PBEsol gives CsSmCdSe3 (Cmcm, #63) a volume of 31.3 Å³ per atom. When it is measured, the volume is 31.66 Å³/atom (153 K, diffraction).

r²SCAN+rVV10 predicts that Rb3Ti3O(PO4)3(P2O7) (Pca21, #29) has a volume of 13.7 Å³ per atom.

r2SCAN gives lacunar spinel GaMo4S8 (F-43m, #216) a volume of 18.0 Å³ per atom. In the lab, it shows a volume of 17.77 Å³/atom (diffraction).

vdW-DF-cx gives rutile nickel fluoride (P42/mnm, #136) a lattice constant a of 4.651 Å and a lattice constant c of 3.065 Å. Experiment gives NiF2 (P42/mnm) a = 4.65, c = 3.084 Å (diffraction).

PBE gives cubic CoSe2 (Pa-3) a longitudinal speed of sound of 5.08 km/s, a transverse speed of sound of 2.99 km/s and a Debye temperature of 386 K. Experimentally, CoSe2 (Pa-3) has a Debye temperature of 345 K (calorimetric, low-temperature specific heat).

r²SCAN+D3 predicts that titanium trisulfide (P21/m, #11) has a lattice constant a of 4.979 Å, a lattice constant b of 3.396 Å, a lattice constant c of 8.781 Å and a cell angle β of 97.34 degrees. As measured, it has a = 4.968, b = 3.401, c = 8.81 Å (295 K, powder X-ray diffraction, on the paper's own axes).

PBE0 gives KYbSiS4 (P21, #4) (on the r2SCAN structure) a calculated least direct gap of 2.82 eV.

r2SCAN predicts that lime (calcium oxide) has a formation energy of -3.22 eV per atom. Measurements on it find a formation enthalpy of -635 kJ/mol (298 K, Kubaschewski thermochemical tables).

revPBE+D3 gives Ca3Al2Si3O12 (Ia-3d, #230) an elastic constant C33 of 304 GPa, an elastic constant C44 of 97.3 GPa and an elastic constant C66 of 97.3 GPa. As measured, it has a C44 of 104.6 GPa (grossular, garnet, single crystal, 298 K, 99 mol% grossular).

optB86b-vdW predicts that europium titanate (Pm-3m, #221) has a lattice constant a of 3.899 Å. In experiments on it, a = 3.905 Å (cubic perovskite).

PBE predicts that FeB-type thorium monosilicide has a lattice constant a of 7.985 Å, a lattice constant b of 4.124 Å and a lattice constant c of 5.896 Å. In experiments on it, a = 7.88, b = 4.15, c = 5.89 Å (diffraction, on the paper's own axes).

LDA gives brucite magnesium hydroxide (P-3m1, #164) an isotropic shear modulus of 51.1 GPa, an isotropic Young's modulus of 124 GPa, an isotropic Poisson's ratio of 0.214, an elastic constant C11 of 186 GPa, an elastic constant C12 of 54.4 GPa and an elastic constant C13 of 22.9 GPa. Experiment gives it a shear modulus of 33.4 GPa (Brillouin elastic constants), a C11 of 156.7 GPa (brucite, trigonal, single crystal, 300 K, Brillouin scattering), a C12 of 44.4 GPa (brucite (CdI2-type, trigonal), single crystal, 300 K, Brillouin spectroscopy) and a C13 of 12 GPa (brucite, trigonal, single crystal, 300 K, Brillouin scattering).